DFT results

inverse spinel diiron nickel tetraoxide (#74) by PBEsol => lattice constant b 5.856 Å, lattice constant c 8.160 Å
beta-gallium sesquiselenide by r2SCAN => lattice constant b 11.823 Å, lattice constant c 6.692 Å, cell angle β 108.58 degrees [measured: a = 6.661, b = 11.652, c = 6.649 Å (X-ray powder diffraction, on the paper's own axes)]